DFT results

[GGA-PBEsol] Y₂Ga₅N₇ in R-3m, no. 166: density ρ = 6.852 g/cc, average nearest-neighbour interatomic distance = 2.188 Å, unit-cell parameter a = 3.154 Å, lattice constant c = 52.71 Å, mean Ga-site bond distance (CN = 6) = 2.173 Å
[LDA] ZrMo₂ReS₈ in P3m1, no. 156 (remark: doubtful: it includes the strain energy of another functional's geometry): ΔEf = -1.0 eV per atom
[GGA-PBE] Na2GeO3 in Cmc21: hole effective mass (harmonic mean over directions) = 3.420 m₀
[GGA-PBEsol] CdMg₄O₅ in I-4m2, no. 119, biaxial ε∥ = -0.8%, (001) plane: strain component in the direction normal to (001) = 1.242 %
[LAK] MoW₃Se₈, two-dimensional structure, with the lattice vectors of MoW₃S₈: theoretical band gap = 1.6 eV
[GGA-PBE] copper(II) oxide (CuO) in P4₂/mmc, no. 131: N(E) within ~0.2 eV of EF = 0.554 states/eV per atom, average band velocity magnitude at EF = 2.984 10⁵ m/s
[LAK] Rb₂TaNbO₆ in Pmm2, no. 25 (remark: doubtful): hole effective mass (harmonic mean over directions) = 1.651 m₀
[PET-OMAD-S (machine-learned potential)] NaAgB₂Se₄ in I422, no. 97, at 8 GPa: volume = 16 Å3/atom
[GGA-PBEsol] ScIn4GaN6 in C2/m, -1.6% biaxial strain in the (001) plane: volume = 12 Å3/atom
[r²SCAN] Mo₂S₃Se, two-dimensional structure, -2.4% in-plane biaxial strain: average nearest-neighbour interatomic distance = 2.408 Å, thickness between the outermost atoms = 3.312 Å, shortest bond length from Se to its first coordination sphere = 2.513 Å, longest Se–X distance (X = first-shell neighbor) = 2.516 Å
[GGA-PBE] TaSiCSn in Pmm2, no. 25, biaxial ε∥ = -0.8%, (001) plane: volume = 17 Å3/atom
[GGA-PBE] Cd₂TiGeO₆ in R3, no. 146, (0001) in-plane biaxial strain of +2%, no out-of-plane cell relaxation: average nearest-neighbour interatomic distance = 2.000 Å, shortest bond length from Ti to its first coordination sphere = 1.944 Å, longest Ti–X distance (X = first-shell neighbor) = 2.092 Å
[GGA-PBE] GeBi₃SbTe₇ in P3m1, no. 156, at 2 GPa (remark: doubtful: the gap is so narrow that the bands may be inverted): average electron effective mass = 0.10 m₀
[GGA-PBEsol] L12 Ni3Mn in Pm-3m: C44 = 147.7 GPa, maximum spin magnetic moment on a single atom = 3.060 Bohr magnetons, Poisson's ratio νH in the Hill approximation = 0.277, vL (polycrystal) = 6.216 km s⁻¹, shear sound speed (polycrystalline) = 3.453 km s⁻¹, elastic-constant Debye temperature TD = 518.6 K [experiment: ordered moment 3.2 μB (for Mn, ordered alloy)]
[GGA-PBEsol] Sr₂ScTaO₆ in P4/mmm, no. 123 (remark: doubtful): average electron effective mass = 0.43 m₀
[HSE] platinum(IV) sulfide (PtS₂), two-dimensional structure: theoretical band gap = 2.6 eV
[PBE+D3(BJ)] VW₂NbS₈ in P3m1, no. 156, (0001) in-plane biaxial strain of +2.25%, no out-of-plane cell relaxation: average nearest-neighbour interatomic distance = 2.423 Å, shortest bond length from V to its first coordination sphere = 2.375 Å, longest V–X distance (X = first-shell neighbor) = 2.380 Å
[HSE06@PBE] YBi₂O₄Cl in P4/mmm, no. 123, +0.75% [001] uniaxial strain: theoretical lowest direct band-gap energy E_dir = 2.868 eV
[revPBE+D3] chalcopyrite magnesium silicon nitride: C33 = 195.0 GPa, C44 = 168.4 GPa, Poisson's ratio νH in the Hill approximation = 0.261, vL (polycrystal) = 9.953 km s⁻¹, shear sound speed (polycrystalline) = 5.661 km s⁻¹, elastic-constant Debye temperature TD = 849.7 K [experiment: MgSiN2 (Pna21): Poisson's ratio 0.246 (powder), longitudinal speed of sound 10.33 km/s (polycrystal), transverse speed of sound 5.99 km/s (polycrystal), Debye temperature 900 K (polycrystal, from elastic constants)]
[PET-OMat-S (machine-learned potential)] Cd₄S₃Se in P3m1, no. 156, biaxial ε∥ = -1%, (0001) plane: volume = 27 Å3/atom
[PET-OMat-S (machine-learned potential)] Hf₂Nb₃ in Fmmm, no. 69, (100) in-plane biaxial strain of +1.5%, no out-of-plane cell relaxation: energy difference ΔE with respect to the unstrained lattice = 7.233 meV/atom, average in-plane normal stress (+ tensile, − compressive) = 3.749 GPa
[HSEsol] VNbS4, sheet, +2% uniaxial strain along a shortest lattice vector: maximum spin magnetic moment on a single atom = 1.489 Bohr magnetons
[PET-OMAD-S (machine-learned potential)] Li₂PbPAs in P4mm, no. 99: ΔEf = -0.1 eV per atom
[rSCAN] LuInTa₂O₈ in P2, no. 3, biaxial ε∥ = -1.5%, (001) plane: hole effective mass (harmonic mean over directions) = 1.534 m₀